Calculated properties

With r2SCAN+rVV10, we obtain for monoclinic Sr2CdWO6(011) a surface energy of 1.32 J/m2.
Calculations on TaNbO4 (C2/m) with r2SCAN meta-GGA yield a volume of 13.6 Å³/atom.
Experimentally, Cs3GeTe3 (C2/c) has a volume of 43.44 Å³/atom (diffraction). With r2SCAN+rVV10, we obtain for Cs3GeTe3 (C2/c) (spin-restricted) a volume of 43.5 Å³/atom.
Calculations on CsPt2Se3 (R-3m) with r2SCAN meta-GGA yield an energy of formation of -0.79 eV/atom.
With r2SCAN meta-GGA, we obtain for interstitial H in VMnSi4 (P6422) a binding energy of one added H atom of -1.75 eV, a volume that one added H atom takes up of 4.4 Å³ and a change of the cell's net moment with one H atom added of 1 μB.
With derived from a search for surface states (r2SCAN+rVV10), we obtain for Sr3Ca3Pb8S14 (Pm) (remark: may differ on a face or cut of like energy) a share of the crystal's semilocal gap that the face keeps of 97 %.
Calculations on Zr2WC3 (C2/m) with r2SCAN meta-GGA yield a shear modulus of 179 GPa and a Young's modulus of 441 GPa.
Calculations on ErMgAu (P-62m) with r2SCAN meta-GGA yield a bulk modulus of 81 GPa.